Formula; Space group; System; measured; Theory; Volume per atom [A^3/atom]
CdZnSe2; Pmc21; -; -; PBE; 27
Ga4Al2N5P; P3m1; (0001) in-plane biaxial strain of +1.2%; -; PBE; 13
PbSnSeTe; R3m; at a pressure of 3 GPa; -; PBEsol; 28
Ge15Si; Pm; -; -; PBEsol; 23
NbVC; P3m1; -; -; LDA; 12
CdI2-type nickel ditelluride; -; -; volume 22.94 Å³/atom (diffraction); SevenNet-0 (machine-learned potential); 23
Ga2PSb; R3m; at a pressure of 8 GPa; -; r2SCAN+D3(BJ); 22
Al3B5As8; Cm; (010) in-plane biaxial strain of -1%; -; r²SCAN; 17